Calculated properties

Compound & Symmetry & System & Theory & Remark & Work function [eV] & experimental value \\
\hline
intermetallic V2Ni3(1 1 0) & #63 & film 8.3 angstroms in thickness & r2SCAN+rVV10 & - & 4.0 & - \\
intermetallic V4WRu & - & film, in (110) orientation,, ~8 Å thick, outermost Ru replaced by Os & HSE & - & 4.9 & - \\
germanium ditelluride(1 1 0) & #122 & film 6.2 angstroms in thickness & SCAN & - & 4.7 & - \\
intermetallic LuIrAl(10-10) & #189 & film 17.9 angstroms in thickness & GGA-PBEsol & - & 3.4 & - \\
intermetallic Ta2Al(0 0 1) & #141 & film 12.9 angstroms in thickness & HSE & - & 4.6 & - \\
Y4C2Te & R-3m & (11-20) surface, 7.4 Å film & r²SCAN & - & 2.9 & - \\
intermetallic Ir5CoAl4(1 1 0) & #123 & film 6.3 angstroms in thickness & r²SCAN & - & 5.0 & - \\
Sc5TiAs6 & C2/m & (010) surface, 17.0 Å film & HSE & - & 3.7 & - \\
intermetallic La3Ni7Cu2(1 0 0) & #12 & film 8.2 angstroms in thickness & HSE & - & 3.3 & - \\
intermetallic Hf5Ru6Sn(0 0 1) & #71 & film 20.4 angstroms in thickness & GGA-PBEsol & - & 4.5 & - \\
vanadium monoxide(1 0 0) & #129 & film 7.0 angstroms in thickness & HSE & - & 3.5 & - \\
intermetallic NbV2Ga2(0 0 1) & #12 & film 14.5 angstroms in thickness & r2SCAN-L & doubtful: the cells may be in different spin or electronic states, so their differences needn't come from the stated change & 3.5 & - \\
Ti3PdAl2 & - & (100) film, about 10 Å thick ({110} on the underlying tetragonal axes), with Ga for the outermost Al & r²SCAN & doubtful & 3.9 & - \\
intermetallic Sr2Ag(0 0 1) & #12 & film 15.0 angstroms in thickness & r²SCAN & - & 2.5 & - \\
intermetallic SrNiAl2(11-20) & #160 & film 6.3 angstroms in thickness & HSE & - & 3.3 & - \\
intermetallic Co4Ni5(0 0 1) & #139 & film 6.9 angstroms in thickness & HISS & doubtful: the run may have ended in a false, metastable or unconverged electronic or spin state & 4.0 & - \\
TaPtZn2 & P4mm & (110) surface, 4.0 Å film & vdW-DF3-opt1 & - & 4.6 & - \\
orthorhombic nickel monosilicide(0 0 1) & #62 & film 5.5 angstroms in thickness & GGA-PBEsol & - & 4.4 & NiSi (Pnma): work function 4.7 eV \\
intermetallic RhPt4Al5(1 1 0) & #83 & film 9.5 angstroms in thickness & HSE & - & 4.5 & - \\
intermetallic RhPt3(11-20) & #166 & film 12.4 angstroms in thickness & r2SCAN+SOC & - & 5.1 & - \\
TiV3 & Cmcm & (010) surface, 8.6 Å film & GGA-PBEsol & - & 4.7 & - \\
intermetallic CaNi2Ga(10-10) & #194 & film 3.5 angstroms in thickness & HSE & - & 3.1 & - \\
intermetallic BaZnIn4(1 1 0) & #63 & film 13.5 angstroms in thickness & GGA-PBEsol & - & 3.2 & - \\
tetragonal iron disilicide(0 0 1) & - & film 5.1 angstroms in thickness & DFT-LDA & - & 5.3 & FeSi2 (Cmce): work function 4.7 eV (film, ultraviolet photoelectron spectroscopy) \\
Ru2CoNi2Al5 & P4/mmm & (110) surface, 6.2 Å film & GGA-PBEsol & - & 4.9 & - \\
Nb2CSSe & #156 & isolated sheet, number of layers: 1 & DFT-LDA & doubtful & 5.3 & - \\
intermetallic PtAl3(1 0 0) & #62 & film 10.2 angstroms in thickness & HSE12s & - & 4.4 & - \\
intermetallic V4W3(0 0 1) & #139 & film 10.6 angstroms in thickness & HSE & - & 4.2 & - \\
magnesium platinum palladium germanide (Mg4PtPdGe2) & #187 & (11-20) surface, film 6.6 angstroms in thickness & HSE & - & 4.1 & - \\
intermetallic CuSn2(1 0 0) & #62 & film 8.0 angstroms in thickness & r2SCAN+SOC & - & 4.3 & - \\
Sc3RhGaAl2Sn2 & - & film, in (010) orientation,, ~12 Å thick ({10-10} of the parent hexagonal lattice) & GGA-PBEsol & - & 3.8 & - \\
CaLa2Pt2 & P4/mbm & (100) surface, 4.0 Å film & r2SCAN+SOC & - & 2.2 & - \\